## CdHgS2 in Cm, on the lattice of MgHgS2
DFT (PBEsol) results
calculated direct gap E_g,dir: 0.251 eV

## H5InRb2 in I4mm
WC results
mean atomic volume: 19.6 Å3/atom

## AlCOSc in R-3m
B3PW91 results
calculated electronic band gap: 1.62 eV

## GaMoNbSc in P4mm, +1% biaxial strain in the (110) plane
r²SCAN+rVV10 results
mean atomic volume: 17.7 Å3/atom

## F3KLi2 in I4/mmm
r2SCAN meta-GGA results
m_e*: 0.63 m₀

## Al3BP3As in Pmm2, +1% biaxial strain in the (001) plane
r2SCAN meta-GGA results
calculated electronic band gap: 1.08 eV

## Al2BaHg2Sc in P-3m1
SevenNet-l3i5 (machine-learned potential) results
E_f: -0.36 eV atom⁻¹

## GaS in R-3m, -1.5% uniaxial strain along [0001]
evGW@r²SCAN results
calculated electronic band gap: 2.75 eV
observed: GaS (3-layer polytype, R-3m): band gap = 2.55 eV (film, room-temperature photoluminescence)

## Cd2SnGeAs4 in I-42m
DFT-LDA results
E_f: -0.03 eV atom⁻¹

## AlAs3GaIn in P3m1
GFN1-xTB (tight binding) results
mean atomic volume: 23.8 Å3/atom

## Ag2Al8RhTi in P422
HSE06 hybrid DFT results
calculated electronic band gap: 0.00 eV

## Cd2PbSe3SrTe in Pm
r2SCAN meta-GGA results
hole effective mass (harmonic mean over directions): 0.577 m₀